YSb5O12 (space group R-3m) by PBEsol => hole mass (harmonic mean over directions) 1.401 m_e
ordered ScSbSe0.5S1.5Te, two-dimensional (2D) nanosheet by r2SCAN (remark: doubtful) => ionization potential 6.3 eV
CdMnSe2 (space group R-3m), -1.2% (0001) biaxial strain by PBEsol => strain normal to the (0001) plane 1.234 %
Ga2AlN3 (space group Cm) by PBEsol => calculated band gap 2.4 eV [experimental value: Ga2AlN3 (alloy, P63mc): band gap = 4.09 eV (film, photoluminescence peak)]
ordered In0.8Al0.2Sb (space group R3m) by MACE-MPA-0 (machine-learned potential) => shear modulus (Hill average) 17.90 GPa, Young's modulus (Hill average) 46.98 GPa, elastic constant C11 71.00 GPa, elastic constant C12 29.40 GPa, elastic constant C13 24.02 GPa, elastic constant C33 78.41 GPa
ordered RuGe0.75Si0.25 (space group R3), +1% (0001) biaxial strain by r2SCAN => lattice constant a 6.917 Å, lattice constant c 8.232 Å, density 9.497 g/cm³, mean distance to the nearest neighbour 2.424 Å, shortest distance from Ru to its first shell of neighbours 2.393 Å, longest distance from Ru to its first shell of neighbours 3.008 Å
ZrNi7Si8 (space group Cmmm) by PET-OMat-S (machine-learned potential) (remark: without LO-TO splitting) => highest zone-center phonon frequency 385 cm⁻¹
PdPtBr4 (space group Pc) by PBEsol (remark: doubtful) => hole mass (harmonic mean over directions) 3.101 m_e
HfMoN2 (space group P-6m2), at 3 GPa by PBE => density of states within about 0.2 eV of the Fermi level 0.268 states/eV per atom, mean Fermi velocity 2.327 10⁵ m/s
ordered Hf0.5Zr0.5O2 (space group P-4m2) by BLYP => volume 12 Å³ per atom
ordered GeSe0.75Te0.25 (space group Pm), -2% (001) biaxial strain by PBE0@PBE => calculated band gap 1.0 eV
Li7Pb2 (space group Cmmm) by AM05 => density of states within about 0.4 eV of the Fermi level 0.203 states/eV per atom
Li8PtO6 (space group R-3), at 2.5 GPa by PBEsol => lattice constant a 5.368 Å, lattice constant c 14.80 Å, density 4.675 g/cm³, mean distance to the nearest neighbour 1.898 Å, shortest distance from O to its first shell of neighbours 1.853 Å, longest distance from O to its first shell of neighbours 2.308 Å [experimental value: Li8PtO6 (R-3) at ambient pressure: a = 5.415, c = 15.014 Å (X-ray diffraction)]
W2MoSi6 (space group C2/m) by r2SCAN => lowest optical phonon at the zone centre (negative if imaginary) 131.8 cm⁻¹
ordered Rb0.5K0.5AsF6 (space group P-1) by PBEsol => formation energy -2.5 eV per atom
AgCuAl2 (space group R3m), +2% biaxial strain in the (11-20) plane by EAM (force field) => energy relative to the unstrained cell 5.853 meV/atom, mean in-plane stress, positive in tension 2.847 GPa